Simulation summary

LiMnO2 [R3m]; DFT-PBE (remark: not the ground state); V/N: 9.7 Å^3/atom; vs experiment: LiMnO2 (Pmmn): volume = 9.23 Å³/atom (diffraction)
orthorhombic GeHfO4 [Cmmm]; MACE-MPA-0 (machine-learned potential); V/N: 11.2 Å^3/atom; vs experiment: GeHfO4 (I41/a): volume = 10.34 Å³/atom (diffraction)
rock-salt rubidium iodide; DFT-r2SCAN; computed band gap: 4.45 eV; vs experiment: band gap = 6.0 eV (rocksalt, 80 K, direct, Γ15(3/2)-Γ1 interband threshold, optical absorption)
Th2Zn17-type Nd2Fe15Ga2; DFT-PBE; lattice parameter along the a axis: 8.500 Å; lattice constant c: 12.57 Å
tungsten disulphide, 2D form, in-plane εxx = εyy = -2%; DFT-PBE; frequency of the lowest Γ-point optical mode (negative values denote imaginary frequencies): 287.3 cm⁻¹
antiferrodistortive strontium titanium oxide, (001)-plane biaxial strain: -3%, cell clamped out of plane; rigid-ion Morse (force field) (remark: doubtful); E(ε) − E(0): 28.79 meV atom⁻¹; ⟨σ∥⟩ (tension positive): -13.86 GPa
PtPd2CoSi4 [Pm]; DFT-PBE; density of states within about 0.2 eV of the Fermi energy: 0.303 states/eV per atom
hexagonal manganese(II) selenide [P63/mmc], constrained to the NiSe lattice; DFT-PBE; density of states within about 0.2 eV of the Fermi energy: 1.162 states/eV per atom; avg. Fermi velocity vF: 2.430 10⁵ m/s; spin polarization near the Fermi level: -38.98 %; maximum spin magnetic moment on a single atom: 2.622 Bohr magnetons
soda niter (NaNO3); DFT-PBEsol; frequency of the lowest Γ-point optical mode (negative values denote imaginary frequencies): 67.99 cm⁻¹; direction-averaged optical dielectric constant: 2.281; static refractive index n(0) averaged over directions: 1.510; birefringence n∥ − n⊥ relative to the optic axis: -0.231; vs experiment: refractive index = 1.5 (nitratine, at 589 nm, mean refractive index), size of the birefringence = 0.251 (nitratite, at 589 nm, uniaxial negative)
GaSbTe3 [Cc]; DFT-PBE; computed Eg^dir: 0.650 eV
InGa3Al2As6 [P3m1], +0.5% biaxial strain in the (11-20) plane; DFT-PBEsol; computed band gap: 0.22 eV
cubic TaWMoNi [F-43m]; MACE-MPA-0 (machine-learned potential); frequency of the lowest Γ-point optical mode (negative values denote imaginary frequencies): 108.3 cm⁻¹
monoclinic zirconium orthosilicate [P21]; DFT-r2SCAN; computed band gap: 2.92 eV; vs experiment: ZrSiO4 (I41/amd): band gap = 7.1 eV (estimate from synchrotron-excited luminescence spectra)
cubic CdHF [F-43m]; DFT-PBE; formation enthalpy: -0.82 eV/atom
hexagonal silver(I) chloride [P63mc]; DFT-PBE; V/N: 28.0 Å^3/atom; vs experiment: AgCl (Fm-3m): volume = 21.33 Å³/atom (diffraction)
VReS2Se2 [P-6m2]; DFT (LDA); total magnetic moment per atom: 0.00 μ_B/atom